DFT results

Crystal, Symmetry, Case, observed, Method, Remark, Result
alpha-quartz SiO2, P3121, "N substituting for O, 1 in 18", -, PBE, doubtful, largest spin moment on one atom 0.542 μB
YGaPb, P-62m, -, -, PBEsol, doubtful, density of states within about 0.2 eV of the Fermi level 0.514 states/eV per atom
WMoCuAl5, P4/mmm, "Ge substituting for Al (next to 6 Al, 2 Cu, 2 Mo and 2 W), 10% Ge", -, PBEsol, -, lattice constant a 3.760 Å; lattice constant c 8.161 Å; mean distance from the doped site to its 12 nearest neighbours 2.754 Å; change in volume per atom 0.051 %
K₂TaSbO₆, No. 123, -, -, r2SCAN, -, lattice constant a 3.985 Å; lattice constant c 7.935 Å
HfNi₄As₂ (hafnium nickel arsenide), -, "(001)-oriented slab, about 8 Å thick (on the ordered crystal's own axes), with Pt for the outermost Ni", -, PBE, -, mean distance to the nearest neighbour 2.417 Å; height between the outermost atoms 6.748 Å; distance from a replaced site to the nearest atom of the rest of the film 2.428 Å
CaNi₂Si (calcium nickel silicide), No. 194, "(101̄0) surface, 3.4 Å film", -, PBEsol, -, surface energy 1.9 J/m²
HfSSe, -, "point defect V_Se⁰ (site 1 of 3) in a sheet, 27-atom cell", -, LDA, -, largest spin moment on one atom 0.000 μB
InGaN₂ (indium gallium nitride), No. 166, "(112̄0) surface, 9.4 Å film", -, PET-MAD-S 1.6 (machine-learned potential), -, surface energy 1.6 J/m²
ZrTiCoSi₂ (zirconium titanium cobalt silicide), No. 119, -, -, PBEsol, -, lattice constant a 3.758 Å; lattice constant c 10.59 Å; density 5.645 g/cm³; mean distance to the nearest neighbour 2.461 Å; shortest distance between two atoms 2.302 Å
Sr2Cu6P5, I4/mmm, -, "a = 4.116, c = 24.649 Å (293 K, diffraction)", r2SCAN, -, lattice constant a 4.093 Å; lattice constant c 24.53 Å
WIrO4, Cmmm, -, -, PBE, -, density of states within about 0.2 eV of the Fermi level 0.278 states/eV per atom; shear modulus (Hill average) 92.41 GPa; Young's modulus (Hill average) 248.2 GPa; Poisson's ratio (Hill average) 0.343; longitudinal speed of sound in a polycrystal 5.995 km/s; transverse speed of sound in a polycrystal 2.933 km/s
TaWMo₂Se₈ (tantalum tungsten molybdenum selenide), No. 25, "point defect V_Mo⁰ (site 1 of 2), 24-atom cell", -, PBE+D3(BJ), -, density of states within about 0.4 eV of the Fermi level 0.300 states/eV per atom